Simulation summary

At the HSE06 hybrid DFT level, a neutral Sn-on-Ge antisite in GeSi3C3Sn (Pm) (32-atom cell) shows a density of states within about 0.4 eV of the Fermi energy of 0.071 states/eV per atom.
According to r²SCAN+D3(BJ), a Hf-on-Ta substitution ($\mathrm{Hf_{Ta}}$) (10-fold site) in Ta$_3$S$_2$ (I4/mmm) (1/15 substitution) has a density of states within about 0.4 eV of the Fermi energy of 0.472 states/eV per atom.
According to DFT (PBEsol), a neutral Mn-on-Co antisite (site 2 of 3) in MnCo5Ga6 (Immm) (24-atom cell) (remark: doubtful) has a density of states within about 0.4 eV of the Fermi energy of 0.679 states/eV per atom, a spin polarisation near the Fermi level of -31.95 %, a M$_{tot}$ per cell of 3.445 μB and a largest single-site spin moment (m$_{max}$) of 2.429 μB.
At the PET-OMAD-S (machine-learned potential) level, Ag$_2$Pd$_3$Y$_3$ (P6$_3$/mcm) shows a softest optical mode frequency at q = 0 (negative if unstable) of 33.56 cm⁻¹.
According to SevenNet-l3i5+D3(BJ) (machine-learned potential), Ba3PbO4 (Amm2) has a V/N of 21 Å³/atom.
At the r2SCAN meta-GGA level, IrMgP (Pnma) shows a density of states within about 0.4 eV of the Fermi energy of 0.298 states/eV per atom.
At the r2SCAN meta-GGA level, TiCuAl (I4mm) shows a unit cell dimension a of 2.845 Å and a unit-cell parameter c of 10.58 Å.
At the HSE06 hybrid DFT level, an As-on-Nb substitution ($\mathrm{As_{Nb}}$) in scheelite lanthanum orthoniobate (12.5% As-doped) shows a unit cell dimension a of 5.373 Å, a unit-cell parameter c of 11.66 Å, an average bond length at the dopant site (4 nearest neighbors) of 1.703 Å and a change in average atomic volume of -0.551 %.
According to r2SCAN meta-GGA, a Zr-on-Ti substitution ($\mathrm{Zr_{Ti}}$) in SnCuRhTi (F$\bar{4}$3m) (1/8 substitution) has a substitutional energy of -0.3 eV.
According to vdW-DF2, a (100) slab of NiIrSr$_2$O$_6$ (I4/m) (t$_{film}$ = 10.9 Å) has a density of states within about 0.2 eV of the Fermi energy of 0.391 states/eV per atom, a spin polarisation near the Fermi level of -4.66 % and a largest single-site spin moment (m$_{max}$) of 1.349 μB.
According to DFT (PBEsol), a (010) slab of Ru$_6$V$_5$Si (Cmmm) (t$_{film}$ = 19.0 Å) has a density of states within about 0.2 eV of the Fermi energy of 1.024 states/eV per atom.
At the WC level, a (100) slab of ordered Sb$_2$Se$_{0.5}$Te$_{2.5}$ (Imm2) (t$_{film}$ = 4.3 Å) (remark: doubtful: it includes the strain energy of another functional's geometry) shows an E$_{surf}$ of 0.3 J m⁻².
At the PBEsol0 level, alpha-trizinc divanadate shows a calculated largest E$_g$ near the Fermi energy of 5.012 eV and a calculated highest occupied to lowest unoccupied eigenvalue gap of 5.012 eV. Experiment gives Zn3V2O8 (Cmce) a band gap of 2.96 eV (powder, UV-vis absorption edge with integrating sphere).
According to MACE-MPA-0 (machine-learned potential), GaCoSc$_2$ (Fm$\bar{3}$m) (remark: not the ground state; without LO-TO splitting) has an ω$_{max}$(Γ) of 210 cm⁻¹.
According to r2SCAN meta-GGA, a Li-on-Cu substitution ($\mathrm{Li_{Cu}}$) (next to 4 Ag and 8 Al) in Al$_{12}$Cu$_3$Ag (Fmmm) (1/6 substitution) has a unit cell dimension a of 5.583 Å, a length of lattice vector b of 5.581 Å, a unit-cell parameter c of 31.03 Å, an average bond length at the dopant site (12 nearest neighbors) of 2.780 Å and a change in average atomic volume of 0.617 %.
At the DFT-LDA level, a Bi-on-Cd substitution ($\mathrm{Bi_{Cd}}$) in CdCu$_2$SiS$_2$Se$_2$ (C2) (1/4 substitution) (remark: doubtful) shows a M$_{tot}$ per cell of 0.222 μB and a largest single-site spin moment (m$_{max}$) of 0.146 μB.